Crystal; Space group; Functional; Result; lab value
C10H11ClN2OS; P-1, no. 2; r2SCAN+rVV10 shifted to the HSE06 gap; "refractive index at 589 nm (at 38° from b) 1.72; refractive index at 589 nm (at 48° from c) 1.81; refractive index at 589 nm (at 44° from a) 1.91"; -
Al2O7Si2; C2/c, no. 15; r2SCAN shifted to the HSE06 gap; "refractive index at 589 nm (at 50° from a) 1.62; refractive index at 589 nm (at 28° from c) 1.63; refractive index at 589 nm (along b) 1.63"; Al2O7Si2 (high-pressure phase): refractive index 1.757 (at 589 nm, mean index, synthesised above about 100 kbar, possible OH content)
BaFeNpO5; C2/c, no. 15; r2SCAN+U shifted to the HSE06 gap; "refractive index at 589 nm (at 21° from c) 2.30; refractive index at 589 nm (at 42° from a) 2.47; refractive index at 589 nm (along b) 2.79"; -
VSbSe4; C2/m; r2SCAN+rVV10 shifted to the HSE06 gap; "refractive index at 589 nm (along c) 1.92; refractive index at 589 nm (along b) 2.83; refractive index at 589 nm (perpendicular to the bc plane) 2.94"; -
NaSbTe2; R-3m, no. 166; r2SCAN shifted to the HSE06 gap + SOC; "refractive index at 589 nm (across c) 6.06; refractive index at 589 nm (along c) 4.52"; -
K4SnO4; P-1; r2SCAN shifted to the HSE06 gap; "refractive index at 589 nm (at 39° from c) 1.67; refractive index at 589 nm (at 11° from b) 1.68; refractive index at 589 nm (at 39° from a) 1.70"; -
Ni4AmO8; C2/m; r2SCAN+U shifted to the HSE06 gap; "refractive index at 589 nm (at 57° from c) 2.65; refractive index at 589 nm (at 26° from a) 3.30; refractive index at 589 nm (along b) 3.28"; -
C16H6CoN10; P21/c, no. 14; r2SCAN+rVV10 shifted to the HSE06 gap; "refractive index at 589 nm (at 39° from a) 1.58; refractive index at 589 nm (along b) 1.82; refractive index at 589 nm (at 14° from c) 1.85"; -
ClSSrTl; R3m, no. 160; r2SCAN+rVV10 shifted to the HSE06 gap; "refractive index at 589 nm (across c) 2.24; refractive index at 589 nm (along c) 2.22"; -
C19H12N2O2S; P-1, no. 2; r2SCAN+rVV10 shifted to the HSE06 gap; "refractive index at 589 nm (at 26° from a) 1.64; refractive index at 589 nm (at 17° from b) 2.30; refractive index at 589 nm (at 32° from c) 3.00"; -
RbNaAgBi; P21/m; r2SCAN shifted to the HSE06 gap + SOC; "refractive index at 589 nm (at 11° from a) 3.01; refractive index at 589 nm (along b) 3.98; refractive index at 589 nm (at 26° from c) 4.65"; -
CrCuGaO4; P4122, no. 91; r2SCAN+U shifted to the HSE06 gap; "refractive index at 589 nm (across c) 2.70; refractive index at 589 nm (along c) 2.75"; -
wolframite-type ferric niobate; -; r2SCAN+U shifted to the HSE06 gap; "refractive index at 589 nm (along b) 2.35; refractive index at 589 nm (at 5° from c) 2.47; refractive index at 589 nm (nearly perpendicular to the bc plane) 2.52"; -
DyLi3P2; P-3m1, no. 164; r2SCAN shifted to the HSE06 gap; "refractive index at 589 nm (across c) 4.07; refractive index at 589 nm (along c) 3.93"; -
Br2Ca3Ge; Immm, no. 71; r2SCAN+rVV10 shifted to the HSE06 gap; "refractive index at 589 nm (along a) 2.65; refractive index at 589 nm (along b) 3.30; refractive index at 589 nm (along c) 3.26"; -
ZnIn2S4; P-42m; r2SCAN shifted to the HSE06 gap; "refractive index at 589 nm (across c) 2.48; refractive index at 589 nm (along c) 2.51"; ZnIn2S4 (R3m): refractive index 2.5 (single crystal, at 480 nm, interference fringes at 10 micrometre wavelength)